First-principles data

formula & symmetry & case & method & remark & top optical phonon [cm⁻¹] & experimental value \\
\hline
tin selenide (SnSe) & P4/nmm & - & LDA & without LO-TO splitting & 124 & - \\
beta-copper(I) chloride & - & - & PBE+D3(BJ) & without LO-TO splitting & 273 & CuCl (F-43m): highest zone-centre phonon 166 cm⁻¹ (4.2 K, inelastic neutron scattering) \\
CdPtCl$_6$ & R-3 & - & SevenNet-l3i5 (machine-learned potential) & without LO-TO splitting & 323 & - \\
3C-silicon carbide & F-43m & biaxial ε$_∥$ = +2%, (001) plane & non-SCC DFTB (tight binding) & without LO-TO splitting & 651 & unstrained SiC (3C (zinc blende), F-43m): highest zone-centre phonon 797.5 cm⁻¹ (292 K, FTIR reflectance) \\
KNbO3 & Amm2 & - & PBE & without LO-TO splitting & 605 & highest zone-centre phonon 602 cm⁻¹ (orthorhombic perovskite, ceramic, 300 K, Raman scattering) \\
BaSrCl$_4$ & P4/mmm & - & PBE & without LO-TO splitting & 196 & - \\
Co$_2$GeSi & P2$_1$ & +2.4% strain along [001], no Poisson relaxation & PBEsol & without LO-TO splitting & 408 & - \\
RhPt & R-3m & biaxial ε$_∥$ = +1.6%, (0001) plane & PBEsol & without LO-TO splitting & 231 & - \\
AgLaO$_2$ & P6$_3$/mmc & - & PBEsol & without LO-TO splitting & 628 & - \\
ordered In0.25Ga0.25Al0.5Sb & Pmm2 & - & r2SCAN & without LO-TO splitting & 319 & - \\
hexaiododisilane (SiI$_3$) & C2/m & - & rev-vdW-DF2 & without LO-TO splitting & 482 & - \\
Mo$_2$SSe$_3$ & - & isolated sheet, biaxial strain ε$_∥$ = +0.75% & PBEsol & without LO-TO splitting & 411 & - \\
GeBiAsTe$_4$ & I-4m2 & - & PET-OMAD-S (machine-learned potential) & without LO-TO splitting & 130 & - \\
Cd2HgTe3 & I-4m2 & -1.6% biaxial strain in the (001) plane & PBEsol & without LO-TO splitting & 152 & - \\
orthorhombic PdSe2 & Pbca & - & rVV10 & without LO-TO splitting & 202 & highest zone-centre phonon 271.5 cm⁻¹ (orthorhombic puckered pentagonal layered, 300 K, Raman) \\
In2GaPAs2 & P3m1 & +2% uniaxial strain along [0001] & SevenNet-l3i5 (machine-learned potential) & without LO-TO splitting & 324 & - \\
Ba2CrReO6 & Fm-3m & - & PBE & doubtful; without LO-TO splitting & 693 & - \\
CdHgSe$_2$ & R3m & - & PET-OMat-S (machine-learned potential) & without LO-TO splitting & 168 & - \\
wurtzite InN & P63mc & -0.5% biaxial strain in the (11-20) plane & PBEsol & without LO-TO splitting & 564 & InN (F-43m): highest zone-centre phonon 457 cm⁻¹ (film, Raman scattering) \\
Zn$_5$Se$_2$Te$_3$ & I-4m2 & - & PBEsol & without LO-TO splitting & 220 & - \\
4H-germanium & - & - & PET-OMat-S (machine-learned potential) & without LO-TO splitting & 277 & Ge (diamond, Fd-3m): highest zone-centre phonon 300.6 cm⁻¹ (Raman) \\
CoPt2Ni & Pmm2 & - & MACE-MPA-0 (machine-learned potential) & without LO-TO splitting & 216 & - \\
1T-tin diselenide & P-3m1 & uniaxial strain ∥ [11-20]: +0.75% & revPBE+D3(BJ) & without LO-TO splitting & 240 & - \\
PbSnO$_2$ & P4mm & - & rev-vdW-DF2 & without LO-TO splitting & 425 & - \\
AgCdSb & F-43m & - & PET-OMat-S (machine-learned potential) & without LO-TO splitting & 120 & - \\
HfPtS2Se2 & Pm & - & PBE+D3(BJ) & without LO-TO splitting & 327 & - \\
CuAlTi$_2$O$_6$ & R3 & biaxial ε$_∥$ = -0.75%, (0001) plane & PBEsol & without LO-TO splitting & 718 & - \\
K$_5$CsS$_6$ & Amm2 & - & PBE & without LO-TO splitting & 456 & - \\
Sc$_5$InN$_6$ & P-3m1 & - & r2SCAN & without LO-TO splitting & 662 & - \\
copper aluminum ditelluride (CuAlTe$_2$) & P3m1 & - & PET-MAD-S 1.6+D3(BJ) (machine-learned potential) & without LO-TO splitting & 380 & - \\
tin monosulfide (SnS) & - & isolated sheet & PET-OMat-S (machine-learned potential) & without LO-TO splitting & 293 & - \\
vanadium diselenide (VSe$_2$) & - & isolated sheet, biaxial strain ε$_∥$ = +1% & PBEsol & without LO-TO splitting & 345 & - \\